Task: estimate the PET-OMAD-S+D3(BJ) (machine-learned potential) result for Zn2NI (P3m1).
Answer: Hill shear modulus 14.24 GPa, Young's modulus E in the Hill approximation 39.50 GPa, elastic tensor component C11 140.1 GPa, elastic tensor component C12 51.45 GPa, elastic tensor component C13 19.42 GPa and elastic tensor component C33 87.07 GPa

Task: estimate the rev-vdW-DF2 result for Ta3Nb3C2As4 (P-3m1).
Answer: calculated Eg 0.00 eV

Q: What does SevenNet-l3i5 (machine-learned potential) give for TlO4F (F-43m) (remark: without LO-TO splitting)?
A: The highest optical phonon frequency at Γ is 1086 cm⁻¹.

Measurements on unstrained Sc7Cl10 (C2/m) find a volume of 23.71 Å³/atom (diffraction).
Q: What does GGA-PBEsol give for Sc7Cl10 (C2/m) (ε_biax = -1% in the (001) plane)?
A: The volume per atom is 23.3 Å³/atom.

Q: What does GGA-PBE give for a two-dimensional crystal of WO2?
A: The E_vac − E_CBM is 5.29 eV.

Q: What does GGA-PBE give for Mo2Re2ZnAl (Cm) (+2.4% biaxial strain in the (100) plane)?
A: The electronic DOS in a window of about ±0.2 eV centered on the Fermi energy is 0.601 states/eV per atom, the total energy per atom referenced to zero strain is 16.12 meV atom⁻¹ and the average of the two in-plane principal stresses (tension taken as positive) is 6.915 GPa.

Task: estimate the GGA-PBEsol result for Cs2SBr3I3 (R3m).
Answer: volume per atom 36.4 Å³/atom

Task: estimate the GFN1-xTB (tight binding) result for ordered W0.5Mo0.5S1.5Se0.5 (P3m1) ((0001)-plane biaxial strain: -4.5%, cell clamped out of plane) (remark: doubtful: it relaxed to a cell whose proportions differ from the given one's by over 8%).
Answer: calculated minimum direct energy gap 1.455 eV

Task: estimate the GGA-PBE result for Ba2Mn2Sb3Bi (I4mm) (remark: without LO-TO splitting).
Answer: highest optical phonon frequency at Γ 195 cm⁻¹

Task: estimate the r2SCAN meta-GGA result for InBGaAl2As5 (R3m).
Answer: volume per atom 22.1 Å³/atom

Task: estimate the GGA-PBEsol result for ordered Cd0.5Zn0.5O (R3m) (remark: without LO-TO splitting).
Answer: highest optical phonon frequency at Γ 540 cm⁻¹

In the lab, unstrained SrTiO3 (Pm-3m) shows a band gap of 3.2 eV (powder, photoelectrochemical photocurrent spectrum).
Q: What does HSE06 hybrid DFT give for SrTiO3 (P63/mmc) (+2% strain along the [1-100] axis, no transverse cell relaxation)?
A: The calculated Eg is 3.31 eV.

Q: What does GGA-PBEsol give for Ti3VO6 (R3) (+1.5% uniaxial strain along [11-20])?
A: The maximum site-projected spin moment is 1.591 μB, the total energy per atom referenced to zero strain is 1.392 meV atom⁻¹ and the uniaxial stress (tension positive) is 3.192 GPa.

Q: What does GGA-PBEsol give for PdAuSn8 (C222) (ε_biax = +1% in the (001) plane)?
A: The unit-cell parameter a is 6.529 Å, the b lattice parameter is 11.62 Å, the lattice constant c is 6.442 Å, the density ρ is 8.515 g/cm^3, the ⟨dNN⟩ is 2.801 Å and the shortest center-to-vertex distance in the Pd coordination polyhedron is 2.788 Å.

Task: estimate the PBE+rVV10L+U result for ordered W0.5Mo0.5O3 (Pmm2) (remark: doubtful).
Answer: harmonic average of the effective mass of holes over crystal directions 1.652 m_0

Q: What does GGA-PBEsol give for ordered Mg0.5Zn0.5O (P3m1) (remark: doubtful: it includes the strain energy of another functional's geometry)?
A: The energy difference ΔE with respect to the Pmc21 phase is 0.79 meV atom⁻¹.

Experimentally, WO3 (P21/c) has a formation enthalpy of -195.7 kcal/mol (298 K).
Q: What does r2SCAN meta-GGA give for WO3 (Cmcm)?
A: The heat of formation is -2.31 eV atom⁻¹.

Q: What does GGA-PBEsol give for K4Ag2AsBi (Amm2) (ε_biax = -1.5% in the (001) plane)?
A: The calculated minimum direct energy gap is 1.205 eV.

Task: estimate the TPSS result for HfTeF2 (P4/mmm) (ε_biax = -1% in the (001) plane).
Answer: volume per atom 23.2 Å³/atom

Task: estimate the GGA-PBEsol result for ordered ZnS0.4Te0.6 (R3m) (uniaxial [1-100] strain of -1.5%).
Answer: total energy per atom referenced to zero strain 1.236 meV atom⁻¹ and uniaxial stress (tension positive) -1.085 GPa

Task: estimate the GGA-PBEsol result for AlTaSe4 (P-6m2).
Answer: calculated Eg 0.00 eV

Task: estimate the GGA-PBEsol result for BaPd2Sb2 (P4/mmm) (ε_biax = +2% in the (001) plane).
Answer: (001) out-of-plane strain -1.535 %

In experiments on In0.5Al0.5P (zincblende random alloy, F-43m), the smallest direct gap is 2.6 eV (film, low-temperature optical absorption).
Q: What does DFT-LDA give for CuPt-type In0.5Al0.5P?
A: The calculated Eg is 1.24 eV.

Q: What does r2SCAN meta-GGA give for Li2InPb (Fm-3m)?
A: The unit-cell parameter a is 6.895 Å, the density ρ is 6.805 g/cm^3, the ⟨dNN⟩ is 2.986 Å, the shortest center-to-vertex distance in the Pb coordination polyhedron is 2.986 Å and the maximum first-shell Pb–neighbour separation r_max is 2.986 Å.

When unstrained Sb2O3 (orthorhombic, Pccn) is measured, the optical gap is 3.3 eV.
Q: What does rev-vdW-DF2 give for Sb2O3 (Fd-3m) (-0.5% biaxial strain in the (001) plane)?
A: The calculated minimum direct energy gap is 3.154 eV.

Task: estimate the GGA-PBEsol result for ZrSi2O6 (C222) (at 2 GPa).
Answer: unit-cell parameter a 5.153 Å, b lattice parameter 9.818 Å, lattice constant c 5.975 Å, density ρ 2.674 g/cm^3, ⟨dNN⟩ 1.651 Å and mean distance d_avg of the 4 nearest atoms from the Zr site 1.938 Å

Q: What does DFT-LDA give for Se (Pmma)?
A: The electronic DOS in a window of about ±0.4 eV centered on the Fermi energy is 0.493 states/eV per atom.

Experimentally, CsCuCl3 (phase not stated) at ambient pressure has an ordered moment of 0.58 μB (for Cu, 4.2 K, neutron diffraction).
Task: estimate the GGA-PBE result for high-temperature hexagonal CsCuCl3 (P = 3 GPa).
Answer: electronic DOS in a window of about ±0.2 eV centered on the Fermi energy 0.692 states/eV per atom, spin polarisation near the Fermi level -92.04 % and maximum site-projected spin moment 0.522 μB

Task: estimate the r2SCAN meta-GGA result for Sr2HfRuO6 (I4/m) (ε_biax = +2% in the (001) plane).
Answer: net magnetic moment μ 0.20 μB per atom

Measurements on unstrained BaZr0.5Ti0.5O3 (alloy, Pm-3m) find a band gap of 3.3 eV (diffuse reflectance).
Task: estimate the HSE03 result for ordered BaZr0.5Ti0.5O3 (Fm-3m) (ε_biax = -1% in the (001) plane).
Answer: calculated Eg 3.68 eV

Q: What does GGA-PBE give for Cu2MgSnS4 (P-3m1) (P = 4 GPa)?
A: The unit-cell parameter a is 3.743 Å, the lattice constant c is 14.03 Å, the density ρ is 3.888 g/cm^3, the ⟨dNN⟩ is 2.215 Å, the shortest center-to-vertex distance in the Sn coordination polyhedron is 2.622 Å and the maximum first-shell Sn–neighbour separation r_max is 2.622 Å.

Task: estimate the PET-OMat-S (machine-learned potential) result for HfZr2NbO8 (P-4m2) (ε_biax = -1.5% in the (110) plane).
Answer: total energy per atom referenced to zero strain 5.833 meV atom⁻¹ and average of the two in-plane principal stresses (tension taken as positive) -5.743 GPa